When Ir2InB in Imm2 is calculated with r²SCAN, the colour CIELAB (L*) is 76, the colour CIELAB (a*) is -1, the colour CIELAB (b*) is 5 and the colour CIELAB (C*) is 5. When L-SbOF is calculated with HSE06, the computed least direct gap is 4.54 eV, the computed band gap with spin-orbit coupling is 4.16 eV and the computed least direct gap with spin-orbit coupling is 4.52 eV. We ran r2SCAN+SOC on cubic CrMn<sub>2</sub>Ru in Fm-3m and found that its orbital moments (spins along a, Cr) is -0.010 μB, its orbital moments (spins along a, Mn) is 0.013 μB and its orbital moments (spins along a, Ru) is -0.037 μB. In the lab, C2H8Mn2N2Se2 (Pbca) shows a volume of 12.29 Å³/atom (293 K, diffraction). When orthorhombic C<sub>2</sub>H<sub>8</sub>Mn<sub>2</sub>N<sub>2</sub>Se<sub>2</sub> in Pbca is calculated with r2SCAN+rVV10, the volume is 12 Å³/atom. When monoclinic KCa(CO<sub>3</sub>)<sub>2</sub> in C2/c is calculated with HSE06, the computed gap of one spin is 7.67 eV. We ran r2SCAN+rVV10 on orthorhombic Ba<sub>2</sub>SrSnO in Imma and found that its interband ε2 (3 eV) is 8.8 and its interband ε2 (5 eV) is 5.7. When monoclinic C<sub>10</sub>H<sub>12</sub>IN<sub>3</sub>O<sub>6</sub>S in P2<sub>1</sub>/m is calculated with r2SCAN+rVV10, the electrons per atom (filled shells, N 2p) is 3.9, the band centre from the valence band top (filled shells, N 2p) is -5.43 eV, the electrons per atom (filled shells, S 3p) is 1.5, the band centre from the valence band top (filled shells, S 3p) is -6.86 eV, the electrons per atom (filled shells, I 5p) is 4.9 and the band centre from the valence band top (filled shells, I 5p) is -1.79 eV. We ran r2SCAN shifted to the HSE06 gap on tetragonal NpPu<sub>4</sub>O<sub>10</sub> in I4/m and found that its refractive index at long wavelengths is 2.48, its electronic permittivity is 6.14, its refractive index at 589 nm is 2.84, its birefringence at long wavelengths is 0.008, its birefringence at 589 nm is 0.038 and its onset of direct absorption at 1 per μm is 2.33 eV. When CrPt2 in I4/mmm is calculated with r²SCAN, the bulk modulus is 222 GPa. When rhombohedral CsRb<sub>2</sub>TlCl<sub>6</sub> in R-3 is calculated with HSE06, the computed band gap is 3.9 eV. When K3Nb(O2)4 in I-42m is calculated with r²SCAN, the gap slope with pressure is 9.7 meV/GPa, the computed gap slope with log volume is -0.35 eV, the computed least direct gap slope with log volume is -0.65 eV and the hydrostatic bulk modulus is 36.7 GPa. We ran r²SCAN on monoclinic MgRuZn<sub>6</sub> in C2/m and found that its mean interband ε2 from 800 to 2500 nm is 28. When cubic ScTiRhIr in F-43m is calculated with r²SCAN, the states at the Fermi level per eV per atom of its element (Sc 3d) is 0.32, the states at the Fermi level per eV per atom of its element (Ti 3d) is 1.03, the states at the Fermi level per eV per atom of its element (Rh 4d) is 0.89 and the states at the Fermi level per eV per atom of its element (Ir 5d) is 0.47. When Sc4Ru5In in P4/mmm is calculated with r²SCAN, the interband ε2 (0.5 eV) is 69, the interband ε2 (0.75 eV) is 33, the interband ε2 (1 eV) is 15, the interband ε2 (1.25 eV) is 9.2, the interband ε2 (1.5 eV) is 8.8 and the interband ε2 (2 eV) is 8.2. We ran r²SCAN on rhombohedral CaMg<sub>2</sub>Zn<sub>2</sub>In<sub>2</sub> in R-3m and found that its mean Bader charge (Ca) is 1.38 e, its mean Bader charge (Mg) is 1.40 e, its mean Bader charge (Zn) is -0.53 e and its mean Bader charge (In) is -1.56 e. When cubic Sr<sub>3</sub>Cu<sub>4</sub>Sn<sub>4</sub> in I-43m is calculated with r²SCAN, the states at the Fermi level per eV per atom of its element (Sr 4d) is 0.35, the states at the Fermi level per eV per atom of its element (Cu 3d) is 0.15, the states at the Fermi level per eV per atom of its element (Sn 5s) is 0.061 and the states at the Fermi level per eV per atom of its element (Sn 5p) is 0.60. When hexagonal GdIrIn in P-62m is calculated with r²SCAN, the states at the Fermi level per eV per atom of its element (Gd 5d) is 0.64, the states at the Fermi level per eV per atom of its element (Gd 4f) is 0.045, the states at the Fermi level per eV per atom of its element (Ir 5d) is 0.47, the states at the Fermi level per eV per atom of its element (In 5s) is 0.049 and the states at the Fermi level per eV per atom of its element (In 5p) is 0.58. When C5H10N2O2 in P21/c is calculated with r2SCAN+rVV10, the elastic constant (C11) is 27.8 GPa, the elastic constant (C12) is 6.7 GPa, the elastic constant (C13) is 9.6 GPa, the elastic constant (C22) is 45.8 GPa, the elastic constant (C23) is 5.7 GPa and the elastic constant (C33) is 23.6 GPa. We ran r2SCAN+rVV10 shifted to the HSE06 gap on KCuIF in P3m1 and found that its refractive index at 589 nm (across c) is 2.07 and its refractive index at 589 nm (along c) is 1.77. When orthorhombic LiSnSbS<sub>4</sub> in Imma is calculated with r²SCAN, the mean electron mass is 0.50 m_e. We ran HSE06 on monoclinic Li<sub>3</sub>Ni<sub>3</sub>O<sub>3</sub>F<sub>5</sub> in Cm and found that its computed band gap is 1.7 eV. When cubic CsYbCl<sub>3</sub> in Pm-3m is calculated with r2SCAN+rVV10, the shear modulus is 17.9 GPa, the Young's modulus is 45.0 GPa, the Poisson ratio is 0.26, the density is 4.44 g/cm³, the hydrostatic bulk modulus is 30.8 GPa and the universal anisotropy index is 1.2. We ran r²SCAN on tetragonal NbVO<sub>5</sub> in P4/nmm and found that its shear modulus is 47.9 GPa, its Young's modulus is 123 GPa, its Poisson ratio is 0.28, its density is 3.96 g/cm³, its hydrostatic bulk modulus is 85.5 GPa and its universal anisotropy index is 0.90. When orthorhombic Zr<sub>4</sub>ZnGa<sub>3</sub> in Pmm2 is calculated with r²SCAN, the permittivity at 633 nm (ε1) is 0.24 and the permittivity at 633 nm (ε2) is 11.